Calculated properties

We ran G0W0 from r2SCAN on layered CoLiO2 (R-3m) (on the r2SCAN+U structure) and found that its calculated smallest direct band-gap energy Eg,dir is 2.96 eV.
We ran SCAN on ulexite (NaCaB5O6(OH)6·5H2O) and found that its G_iso is 19.7 GPa, its isotropic Young's modulus is 51.1 GPa, its isotropic Poisson ratio ν is 0.295, its elastic stiffness coefficient c11 is 86.8 GPa, its elastic stiffness coefficient c12 is 20.3 GPa and its elastic stiffness coefficient c13 is 22.0 GPa.
We ran HSE06 on O3ScTb (Pnma) and found that its lattice parameter a is 5.712 angstrom, its cell parameter along the b axis is 7.920 angstrom and its unit-cell parameter c is 5.433 angstrom. Experimentally, O3ScTb (Pnma) has a = 5.723 Å (Pbnm b, on the paper's own axes).
We ran r2SCANh on Ti5Ge3 (P63/mcm) and found that its net magnetic moment μ is 0.0 μB/atom.
We ran B3LYP on CrB (Cmcm) and found that its E_f is -0.1 eV/atom. As measured, it has a formation enthalpy of -75.4 kJ/mol, or -0.391 eV/atom (orthorhombic).
When LaOBr (P4/nmm) is calculated with BEEF-vdW, the E_f is -3.0 eV/atom.
We ran r²SCAN on BaF4Mg (Cmc21) and found that its static dielectric constant ε0 is 11. As measured, BaF4Mg (Cmc21) has a static permittivity of 10 (film).
When ScF3 (Pm-3m) is calculated with r2SCAN+D4, the G_iso is 44.1 GPa, the isotropic Young's modulus is 115 GPa, the isotropic Poisson ratio ν is 0.307, the elastic stiffness coefficient c11 is 262 GPa, the elastic stiffness coefficient c12 is 18.6 GPa and the elastic stiffness coefficient c13 is 18.6 GPa.
We ran HSE06 on LiN3 (C2/m) and found that its E_f is 0.0 eV/atom. As measured, LiN3 (C2/m) has a formation enthalpy of 10.8 kJ/mol (298 K).
We ran G0W0 from r2SCAN on GaS9SbSm4 (Aea2) (on the r2SCAN structure) (remark: 4f levels left out) and found that its calculated smallest direct band-gap energy Eg,dir is 3.52 eV. In the lab, it shows an optical gap of 2.23 eV (orthorhombic).
When C15 CePt2 is calculated with MS2, the E_f is -1.1 eV/atom.
When AlVTe2O8 (P21/c) is calculated with PBE0, the E_f is -1.9 eV/atom.